V2CoNi3Sn2 (Pn-3m); AM05 (remark: doubtful: it includes the strain energy of another functional's geometry); mixing energy relative to VCo2Sn and VNi2Sn in the Fm-3m structure: 14.18 meV/atom
orthorhombic ordered In0.25Ga0.75P0.5Sb0.5 (Fmm2, no. 42); r2SCAN (remark: doubtful: it includes the strain energy of another functional's geometry); heat of formation: -0.27 eV/atom
orthorhombic ordered In0.5Al0.5As0.75Sb0.25 (Amm2, no. 38); LDA; bulk elastic modulus: 62 GPa
rhombohedral ordered Mg0.2Cd0.4Zn0.4S (R3m, no. 160), substitutional phosphorus on the sulfur site (site 2 of 5), 1-in-20 replacement; PBE (remark: doubtful: the moment doesn't fit the electron count, so bands are partly filled on this k-mesh); net spin magnetisation per cell: 0.778 μ_B; maximum site-projected spin moment: 0.248 μ_B
niningerite (MgS), substitutional arsenic on the sulfur site, x_As = 3.7%; HSE06; net spin magnetisation per cell: 1 μ_B; maximum site-projected spin moment: 0.309 μ_B
Ba3CdF8 (Pm), K substituting for Ba (site 1 of 3), 1 in 6; PBE+D3(BJ) (remark: doubtful: it includes the strain energy of another functional's geometry); ΔE_sub: 6.21 eV
2H-SiC, neutral carbon-on-silicon antisite, -0.75% biaxial (0001) strain, 48-atom supercell, Si-rich conditions; PET-OMat-S (machine-learned potential); formation energy: 3.55 eV
4H-CdI2 (P63mc, no. 186), sheet, 3L; LDA; theoretical smallest direct gap: 2.280 eV; vs experiment: CdI2 (P63mc): smallest direct gap 3.8 eV (at an unstated temperature, by optical reflectivity, on a single crystal)
orthorhombic Ta2O5 (Cmmm, no. 65), (110)-oriented surface, slab thickness = 11.1 Å; MACE-MPA-0 (machine-learned potential); E_surf: 0.59 J/m^2
orthorhombic TiTaMo2Si8 (C222, no. 21), substitutional gallium on the silicon site (next to 3 Mo, 5 Si, 1 Ta and 1 Ti), x_Ga = 12.5%; r2SCAN; lattice parameter a: 8.313 Å; b-axis lattice constant: 8.588 Å; unit-cell parameter c: 4.716 Å; average nearest-neighbor distance at the 10-coordinate dopant site: 2.677 Å; ΔV_atom/V_atom: 1.178 %
triclinic Ta2NbWO8 (P-1, no. 2); LDA (remark: doubtful: it includes the strain energy of another functional's geometry); mixing energy relative to Nb3WO8 and Ta3WO8 in the C2/m structure: -6.563 meV/atom
MnP-type NiSi (Pnma, no. 62), (100)-oriented surface, slab thickness = 7.8 Å; PBE; density of electronic states g(E) within roughly 0.2 eV on either side of the Fermi level: 0.558 states/eV per atom
Bi4SSe3Te2 (C2/m); PBE+D3(BJ); heat of formation: -0.36 eV/atom
monoclinic NbW3Se2S6 (Pm, no. 6); PET-OMAD-S (machine-learned potential) (remark: doubtful: it includes the strain energy of another functional's geometry); mixing energy relative to NbW3Se8 and NbW3S8 in the Pm structure: -5.764 meV/atom
monoclinic PdNiGeSi (P21/m, no. 11), (010)-oriented surface, slab thickness = 3.4 Å; PBE (remark: doubtful: it includes the strain energy of another functional's geometry); E_surf: 1.44 J/m^2
tetragonal Cs3NbO8 (I-42m, no. 121); HSE06; theoretical largest energy gap near the Fermi level: 4.672 eV; theoretical energy separation between the highest filled and lowest empty states: 4.672 eV